compound & symmetry & case & theory & remark & result & measured \\
\hline
cubic Ag$_3$Zn & Pm-3m, No. 221 & on the lattice of Pt3Zn & rev-vdW-DF2 & - & theoretical electronic band gap 0.00 eV & - \\
Ge & Ia-3 & -2% biaxial strain in the (111) plane & r2SCAN & - & theoretical electronic band gap 0.00 eV & - \\
trigonal GeSi$_5$ & P3m1, No. 156 & - & PBEsol & - & C33 186.7 GPa; C44 54.58 GPa; ν$_H$ 0.225; Vickers hardness (empirical model) 9.122 GPa; speed of sound (longitudinal, polycrystalline) 7.685 km s⁻¹; shear sound speed (polycrystalline) 4.578 km s⁻¹ & - \\
tetragonal Ca$_4$PSbO & I4mm, No. 107 & -0.8% biaxial strain in the (001) plane & HSE06@PBE & - & theoretical electronic band gap 2.00 eV & - \\
Sn$_3$GeSSe$_7$ & - & freestanding sheet, +2% biaxial strain in its plane & HSE06+D3(BJ) & doubtful & VBM depth below vacuum 6.63 eV & - \\
orthorhombic Si$_2$P$_2$O & Cmc2$_1$, No. 36 & +2% biaxial strain in the (001) plane & PBE+D4 & - & average volume per atom 18.1 Å3/atom & - \\
rock-salt ZnS & Fm-3m & - & PBEsol & - & ΔH$_f$ -0.56 eV per atom & ZnS (zinc blende, F-43m): formation enthalpy -49.2 kcal/mol (298 K) \\
orthorhombic HfZr$_2$Ta$_3$N$_6$ & Pmm2, No. 25 & -1% biaxial strain in the (010) plane & PBE & - & average volume per atom 11.2 Å3/atom & - \\
tetragonal YTaO$_4$ & P4/nbm, No. 125 & - & PBEsol & - & theoretical lowest direct bandgap 4.266 eV & YTaO4 (C2/c): optical gap 5.0 eV (single crystal, absorption edge from Tauc plots of polarized transmittance) \\
hexagonal Ca$_3$Ag$_3$PAs$_2$ & P-6, No. 174 & +1.2% biaxial strain in the (0001) plane & PBEsol & - & lattice constant a 7.121 Å; unit-cell parameter c 4.181 Å; volumetric mass density 5.649 g cm⁻³; average nearest-neighbour interatomic distance 2.775 Å; distance from calcium to the closest atom in its first coordination shell 2.950 Å; distance from calcium to the furthest atom in its first coordination sphere 3.750 Å & - \\
h-BN & P63/mmc & - & rev-vdW-DF2 & - & C33 36.18 GPa; C44 3.91 GPa & C33 18.7 GPa (hexagonal, pyrolytic), C44 2.52 GPa (hexagonal, pyrolytic) \\
orthorhombic Co$_7$Rh & Amm2, No. 38 & - & MACE-MPA-0 (machine-learned potential) & - & ΔH$_f$ 0.02 eV per atom & - \\